Computed values

[mBEEF] Pb5SSe3Te (space group Cm, monoclinic), (010)-oriented surface, 8.7 Å film: valence band maximum below the vacuum level = 5.01 eV
[r2SCAN meta-GGA] YRh2B2C, film, in (100) orientation,, about 8 Å thick: WF = 4.36 eV
[HSE06 hybrid DFT] GaAl5As5Sb (space group Pm, monoclinic), Se replacing As (site 5 of 5), 1 in 20 (remark: doubtful: it includes the strain energy of another functional's geometry): substitution energy E_sub = 0.76 eV
[BEEF-vdW] Zr3NiCu2Al3 (space group P-62m), (10-10) surface, 5.6 Å film: WF = 3.54 eV
[r2SCAN meta-GGA] lithium indium aluminum selenide Li2InAlSe4 (space group I-42m, tetragonal), neutral Li vacancy, 40-atom cell, from the pure elements: E_f = 3.49 eV
[HSE06 hybrid DFT] Ge2Si13As (space group P1, triclinic), far pair: calculated widest gap in the density of states around E_F = 0.700 eV, calculated HOMO-LUMO gap = 0.000 eV
[rMS-RPBEl] calcium palladium germanide Ca2Pd2Ge (space group C2/c, monoclinic): N(E) within ~0.2 eV of E_F = 0.496 states/eV per atom
[r2SCAN meta-GGA] La2Fe2P2N (space group C2/m, monoclinic): N(E) within ~0.2 eV of E_F = 0.683 states/eV per atom
[r2SCAN meta-GGA] intermetallic Sr3Au4Al2 (space group C2/m, monoclinic), neutral Sr self-interstitial, 27-atom cell, from the pure elements: E_f = 1.77 eV
[DFT (PBEsol)] yttrium iridium rhodium boride Y2Ir4RhB4 (space group Fmmm, orthorhombic) (remark: doubtful: the average over energy may be far from the value at the Fermi level itself, and can even change the other way): N(E) within ~0.4 eV of E_F = 0.272 states/eV per atom
[r2SCAN meta-GGA] intermetallic RuNi2Pt3 (space group Amm2, orthorhombic): enthalpy of formation = -0.01 eV/atom
[r²SCAN+rVV10] B5P2AsSb2 (space group Imm2, orthorhombic), Ge replacing Sb (site 1 of 2), 1 in 10: calculated widest gap in the density of states around E_F = 0.463 eV, calculated HOMO-LUMO gap = 0.000 eV
[revPBE0] ordered PbS0.5Se0.5 (space group Cmmm, orthorhombic), Sn replacing Pb (next to 2 S and 4 Se), 6.25% Sn: calculated widest gap in the density of states around E_F = 1.323 eV, calculated HOMO-LUMO gap = 1.323 eV [observed: undoped PbS0.5Se0.5 (alloy, Fm-3m): band gap = 0.33 eV (300 K)]
[rVV10] InGaSTe (space group P-3m1, trigonal), two-dimensional crystal, 2 layers: CBM depth below vacuum = 4.80 eV
[DFT (PBEsol)] gittinsite (CaZrSi2O7): enthalpy of formation = -3.12 eV/atom
[MGGAC] intermetallic CaGa2Al2 (space group P4/nmm, tetragonal), (100)-oriented surface, 6.4 Å film: N(E) within ~0.2 eV of E_F = 0.354 states/eV per atom
[HSE12s] intermetallic Zr2ZnAl (space group Amm2, orthorhombic), (010)-oriented surface, 10.1 Å film: N(E) within ~0.2 eV of E_F = 0.851 states/eV per atom
[r2SCAN meta-GGA] Ga9Al16Pb2P18As9 (space group Cm), close pair (remark: doubtful: the cell, or its vacuum, may be too small for this result): pair interaction energy E_int (negative values indicate attraction) = -0.099 eV
[DFT (PBEsol)] cobalt, film, in (0001) orientation,, about 15 Å thick: magnetic moment = 1.70 μB per atom
[SOGGA] AlInGa6As2Sb6 (space group Cm, monoclinic) (remark: doubtful: it includes the strain energy of another functional's geometry): enthalpy of formation = -0.07 eV/atom
[HLE16] calcium manganese iodide Ca2MnI6, two-dimensional crystal: CBM depth below vacuum = 5.09 eV
[DFT (PBEsol)] Sr5Au2Ga (space group Fmmm), Hg substituting for Ga, 1 in 4: substitution energy E_sub = -0.53 eV
[r²SCAN+D3(BJ)] IrS2O8 (space group C2/m, monoclinic), Cl replacing O (site 1 of 3), 1 in 24: net spin magnetisation per cell = 2 μB, maximum spin magnetic moment on a single atom = 0.470 μB
[DFT (PBEsol)] CdPbSn2Be2Se6 (space group Pm): enthalpy of formation = -0.46 eV/atom
[DFT (PBEsol)] intermetallic TiTaW2 (space group P-3m1, trigonal), neutral Ti-on-W antisite (next to 4 Ta, 3 Ti and 1 W), 36-atom cell: N(E) within ~0.4 eV of E_F = 1.061 states/eV per atom
[r2SCAN meta-GGA] Ga2Al4P3As3 (space group Pm, monoclinic): calculated widest gap in the density of states around E_F = 1.618 eV, calculated HOMO-LUMO gap = 1.618 eV
[N12] scandium chromium oxide ScCrO4 (space group I41/amd, tetragonal), Mn replacing Cr, 1 in 6: N(E) within ~0.4 eV of E_F = 0.374 states/eV per atom, near-E_F spin polarization = 81.65 %, net spin magnetisation per cell = 6.923 μB, maximum spin magnetic moment on a single atom = 1.524 μB
[DD-r²SCANH] RbH3O2 (space group Cmc21), Na substituting for Rb, 1 in 6: calculated widest gap in the density of states around E_F = 8.338 eV, calculated HOMO-LUMO gap = 8.338 eV
[r2SCAN meta-GGA] Ta2Nb (space group P-3m1) (remark: doubtful: two programs disagree under PBEsol): refractive index at 589 nm = 2.294
[DFT-LDA] Ca2YAu3 (space group Cmmm), neutral Au-on-Y antisite, 24-atom cell, from the pure elements (remark: doubtful: it includes the strain energy of another functional's geometry): E_f = 0.72 eV
[HISS+SOC] In2Ga4As3Sb3 (space group P31m), (10-10) surface, 6.4 Å film: valence band maximum below the vacuum level = 5.47 eV
[vdW-DF2] AgBi3O4Br2 (space group Amm2, orthorhombic), (110)-oriented surface, 5.9 Å film: CBM depth below vacuum = 3.32 eV